PbTi3 (Cmcm, orthorhombic); SevenNet-0 (machine-learned potential) (remark: doubtful); lowest optical phonon at the zone centre (negative if imaginary) 60.44 cm⁻¹
Ni3S (Cmcm, orthorhombic), +3% (001) biaxial strain; PBEsol; lowest optical phonon at the zone centre (negative if imaginary) 28.99 cm⁻¹
Ba2Zn3CdO6 (C2); r2SCAN; lowest optical phonon at the zone centre (negative if imaginary) 62.43 cm⁻¹
SiTi5 (R32, rhombohedral); SevenNet-0 (machine-learned potential); lowest optical phonon at the zone centre (negative if imaginary) 63.04 cm⁻¹
CoHfZn (Cmcm, orthorhombic), +1.5% strain along [100], no Poisson relaxation; PBEsol; lowest optical phonon at the zone centre (negative if imaginary) 116.1 cm⁻¹
half-Heusler CoMnTe; HSE06 (remark: doubtful: the run may have ended in a false, metastable or unconverged electronic or spin state); lowest optical phonon at the zone centre (negative if imaginary) -300.4 cm⁻¹
BaCrO3 (Pm-3m, cubic), lattice parameters set to BaMoO3 values; r2SCAN; lowest optical phonon at the zone centre (negative if imaginary) -291.0 cm⁻¹
BiKMg (P4/nmm, tetragonal); PBEsol; lowest optical phonon at the zone centre (negative if imaginary) 54.26 cm⁻¹; mean lattice thermal conductivity at 300 K 2.446 W/(m K); lattice thermal conductivity across the c axis at 300 K 3.221 W/(m K); lattice thermal conductivity along the c axis at 300 K 0.896 W/(m K); mean lattice thermal conductivity at 300 K with a single isotope of each element 2.481 W/(m K) [expt.: thermal conductivity = 0.929 W/(m K) (single crystal, along c, 300 K, steady-state heater and sink), thermal conductivity = 3.4 W/(m K) (single crystal, in the basal plane, 300 K, steady-state heater and sink)]